## TaAs (space group P63/mmc)
SevenNet-l3i5 (machine-learned potential) results
atomic volume: 17.6 Å³ per atom

## Sc2PAsO8 (space group Cmmm)
SevenNet-0 (machine-learned potential) results
atomic volume: 10.3 Å³ per atom

## Al5GaPAs2Sb3 (space group Cm)
hybrid DFT (HSE06) results
atomic volume: 25.5 Å³ per atom

## C1 Ga1 Ti3 (space group #127)
PET-OMAD-S (machine-learned potential) results
remark: doubtful
atomic volume: 14.0 Å³ per atom

## Dy1 Fe4 Si2 (space group #136)
DFT (PBEsol) results
atomic volume: 12.8 Å³ per atom

## hexagonal cadmium telluride
PET-OMAD-S (machine-learned potential) results
atomic volume: 34.3 Å³ per atom
measured: CdTe (F-43m): volume = 34.01 Å³/atom (diffraction)

## Al2 Co1 Ni2 (space group #166)
DFT (PBEsol) results
atomic volume: 11.6 Å³ per atom

## HfZrTaSe6 (space group R3)
rev-vdW-DF2 results
atomic volume: 23.7 Å³ per atom